Computed values

| Formula | Symmetry | Case | expt. | Theory | Remark | E_vac − EF [eV] |
|---|---|---|---|---|---|---|
| (110) CoFeNi2 surface | Pmm2 | 6.1 Å film | - | PBE | - | 4.9 |
| (010) pyrite-type PdSe2 surface | - | 12.5 Å film | PdSe2 (puckered pentagonal layered, Pbca): work function = 4.88 eV (film, 20 layers, Kelvin probe force microscopy) | RPBE | - | 4.7 |
| BaPtSi3 | I4mm | (100) surface, 8.8 Å film | - | PBEsol | - | 3.8 |
| In | - | slab cut parallel to the (001) plane, about 7 Å thick | - | PBE | - | 4.1 |
| (100) GePb2 surface | I-4m2 | 9.3 Å film | - | r2SCAN | - | 3.9 |
| HfTe4Ti | - | two-dimensional crystal | - | PBE | - | 4.8 |
| SeTeW | - | W_Se[0] in a sheet, 36-atom cell | - | PBEsol | doubtful | 4.1 |
| (0001) CrSn2 surface | P6_422 | 7.4 Å film | - | PBEsol | - | 4.2 |
| (110) B2CoMnNi2 surface | Fmm2 | 5.4 Å film | - | PBEsol | - | 4.6 |
| CoCu | P-6m2 | (11-20) surface, 3.7 Å film | - | PBEsol | - | 4.6 |
| (010) GeNiPtSi surface | P2_1/m | 7.1 Å film | - | LDA | - | 4.9 |
| BiLu | - | slab cut parallel to the (001) plane, about 12 Å thick | - | PBE | - | 4.0 |